First-principles data

## Al6P5As (space group C222, no. 21)
GFN1-xTB (tight binding) results
mean atomic volume: 21.4 Å³/atom

## Mn3Na4K2O6 (space group C2/c, no. 15)
PBE+U results
heat of formation: -1.65 eV/atom

## Zr2HfO6 (space group I4/mmm), at 6 GPa
HSE06@PBE results
theoretical lowest direct bandgap: 5.614 eV

## SnSi7 (space group P2_1/m, no. 11), under uniaxial strain of -1.6% in the [001] direction
MACE-MPA-0 (machine-learned potential) results
strain energy Es: 2.222 meV per atom
σ_uniaxial (tensile > 0): -2.014 GPa

## PbGe5 (space group P2_1, no. 4), (001) in-plane biaxial strain of -2%
DFT (PBEsol) results
mean biaxial stress (tension positive): -2.475 GPa

## GaIn4P5 (space group Cm, no. 8), +3% biaxial strain in (010), no Poisson relaxation
DFT-LDA results
strain energy Es: 21.79 meV per atom
mean biaxial stress (tension positive): 4.660 GPa

## BaGe (space group Cmcm)
DFT (PBEsol) results
first-shell Ge bond distance (max.): 2.621 Å

## TiHfO4 (space group P2_1/c, no. 14), +4.5% shear, axes [001] and [010]
DFT (PBE) results
mean nearest-neighbour (NN) spacing: 1.984 Å
shortest Ti–neighbor distance in the first coordination shell: 1.937 Å
first-shell Ti bond distance (max.): 2.083 Å

## GaS, sheet
DFT (PBE) results
ionization potential: 6.30 eV

## Co3RuSi4 (space group R3, no. 146), (0001) in-plane biaxial strain of -1.5%
CHGNet 0.3.0 (machine-learned potential) results
mean atomic volume: 11.3 Å³/atom

## GeVCSn (space group P3m1, no. 156)
DFT (PBEsol) results
total magnetic moment per atom: 0.35 Bohr magnetons per atom

## cubic ZrO2 (space group Fm-3m)
DFT (PBEsol) results
electron effective mass: 0.76 m_e

## beta-Si3N4 (space group P6_3/m, no. 176), input structure in space group P63/m
BLYP results
mean atomic volume: 11.0 Å³/atom
experiment: volume = 10.39 Å³/atom (150 K, diffraction)

## InAl2N3 (space group I-4m2), on the lattice of GaAl2N3
HSE06@PBE results
theoretical electronic band gap: 3.54 eV

## TiZrBa2O6 (space group P4/mmm, no. 123), under uniaxial strain of +1% in the [110] direction
DFT (PBE) results
length of lattice vector a: 4.169 Å
cell length c: 8.216 Å
density ρ: 5.928 g/cm3
mean nearest-neighbour (NN) spacing: 2.203 Å
shortest Ba–neighbor distance in the first coordination shell: 2.866 Å
first-shell Ba bond distance (max.): 2.988 Å

## AlGaN2 (space group P3m1, no. 156), +3.6% biaxial strain in (0001), no Poisson relaxation
MACE-MPA-0+D3(BJ) (machine-learned potential) results
strain energy Es: 37.97 meV per atom
mean biaxial stress (tension positive): 14.55 GPa

## S (space group Pbam), +2% uniaxial strain along [001]
PBE+D3(BJ) results
remark: doubtful
length of lattice vector a: 4.351 Å
lattice constant b: 7.472 Å

## FeMgTe2 (space group P-4m2, no. 115)
revPBE results
remark: not the ground state
mean atomic volume: 33.0 Å³/atom

## AlN (space group Fm-3m), at 3 GPa
PW91 results
relative permittivity εr (electronic contribution, averaged over directions): 5.096
experiment: AlN (P63mc) at ambient pressure: electronic permittivity = 4.6

## NaAgO (space group I4/mmm), started as I-4m2
PBE0@PBE results
theoretical electronic band gap: 3.14 eV

## Sc2Y2AlN5 (space group R3m)
rev-vdW-DF2 results
remark: doubtful: it includes the strain energy of another functional's geometry
heat of formation: -1.83 eV/atom

## NiAs-type VP
r2SCAN meta-GGA results
remark: doubtful: a missing or small moment may come from starting with too little spin, or none
density of electronic states g(E) within roughly 0.4 eV on either side of the Fermi level: 0.636 states/eV per atom

## Mo7WN8 (space group P-6m2, no. 187), under uniaxial strain of +1% in the [0001] direction
DFT (PBEsol) results
average transverse strain: -0.236 %

## NbTa (space group Cmmm, no. 65)
r2SCAN meta-GGA results
mean atomic volume: 18.1 Å³/atom